Computed values

Compound  Symmetry  Case  observed  Theory  Remark  Result
MoAlB MAB phase  Cmcm  neutral Al-on-B antisite, 30-atom cell, from the pure elements  -  PBE  doubtful: it includes the strain energy of another functional's geometry  formation enthalpy 2.93 eV
θ-TaN  P-6m2  (11-20) surface, 5.9 Å film  -  r²SCAN  doubtful: it includes the strain energy of another functional's geometry  surface energy 3.38 J/m2
tetragonal Fe2CoPd (110) surface  P4/mmm, tetragonal  5.7 Å thick film  -  revPBE  -  near-Fermi-level density of states (DOS, window half-width ≈ 0.2 eV) 0.651 states/eV per atom; highest spin moment of any atom 3.035 μ_B
HfSeTe  P3m1  sheet, 2 layers  -  optB88-vdW  doubtful  E_vac − E_F 4.92 eV
zincblende aluminum monophosphide (110) surface  F-43m, cubic  9.7 Å thick film  -  PBEsol+D3  -  E_vac − E_CBM 4.60 eV
triclinic ordered Sb2Se1.5Te1.5  P-1, triclinic  -  -  PBE+D3(BJ)  -  a 4.151 angstrom; unit-cell parameter b 7.098 angstrom; lattice constant c 10.05 angstrom
orthorhombic Ca2GaSn (010) surface  Amm2, orthorhombic  4.5 Å thick film  -  PBE  -  near-Fermi-level density of states (DOS, window half-width ≈ 0.2 eV) 0.665 states/eV per atom
wurtzite zinc telluride  -  gallium-on-zinc substitution (GaZn), 12.5% Ga doping, +1% biaxial strain in the (0001) plane  ZnTe (P63mc): band gap 2.3 eV (nanostructure, micro-photoluminescence of single nanowires at room temperature)  PBEsol+D3(BJ)  -  computed maximum bandgap in the neighbourhood of the Fermi energy 0.403 eV; computed ε(lowest unoccupied) − ε(highest occupied) 0.000 eV